{"compound": "CsAs4N3O6", "space_group": "P6/mmm", "method": "mBJ", "theoretical energy band gap [eV]": 4.1}
{"compound": "Bi2InSe4Cl", "space_group": "C2/m", "method": "DFT (r2SCAN)", "remark": "doubtful: it relaxed to a cell whose proportions differ from the given one's by over 8%", "theoretical energy band gap [eV]": 1.6}
{"compound": "BaLuTe2H", "space_group": "P4/mmm", "method": "TASK", "theoretical energy band gap [eV]": 2.0}
{"compound": "Ti3V2N4", "space_group": "C2/m", "method": "SOGGA", "theoretical energy band gap [eV]": 0.0}
{"compound": "Sn2TeSe6", "space_group": "P-31m", "method": "GW (G0W0@HSE06)", "theoretical energy band gap [eV]": 0.9}
{"compound": "HfS2", "space_group": "Pnma", "method": "DFT (LDA)", "theoretical energy band gap [eV]": 0.3, "experiment": "HfS2 (CdI2-type layered hexagonal, P-3m1): band gap = 2.01 eV (single crystal, 300 K, optical absorption)"}
{"compound": "TiCu2Al", "space_group": "P4/mmm", "method": "hybrid DFT (HSE06)", "theoretical energy band gap [eV]": 0.0}
{"compound": "Ni3Pt4Cu", "space_group": "P4/mmm", "system": "+3% uniaxial strain along [001], other dimensions held", "method": "DFT (r2SCAN)", "theoretical energy band gap [eV]": 0.0}
{"compound": "Pb5MgSe3Te3", "space_group": "P3m1", "method": "r2SCAN0", "theoretical energy band gap [eV]": 1.6}
{"compound": "InGa5Te3Se3", "space_group": "Cm", "method": "PBEsol+D3(BJ)", "theoretical energy band gap [eV]": 1.0}
{"compound": "GdSH", "space_group": "P4/nmm", "method": "HSE06+SOC", "theoretical energy band gap [eV]": 0.3}
{"compound": "InBN2", "space_group": "P3m1", "system": "on the lattice of GaBN2", "method": "evGW0@r2SCAN", "theoretical energy band gap [eV]": 2.9}
{"compound": "BeO", "space_group": "P4_2/mnm", "system": "-3% uniaxial strain along [100], other dimensions held", "method": "GLLB-SC", "theoretical energy band gap [eV]": 11.3, "experiment": "unstrained BeO (wurtzite, P63mc): band gap = 10.6 eV"}
{"compound": "Na2YSbO4", "space_group": "P2/m", "method": "OFR2", "theoretical energy band gap [eV]": 1.4}
{"compound": "ordered In0.75Al0.25Sn", "space_group": "Cmmm", "method": "DFT (r2SCAN)", "theoretical energy band gap [eV]": 0.0}
{"compound": "Cd4Zn2S3Te3", "space_group": "Cm", "system": "+1% biaxial strain in the (001) plane, other dimensions held", "method": "hybrid DFT (HSE06)", "theoretical energy band gap [eV]": 1.0}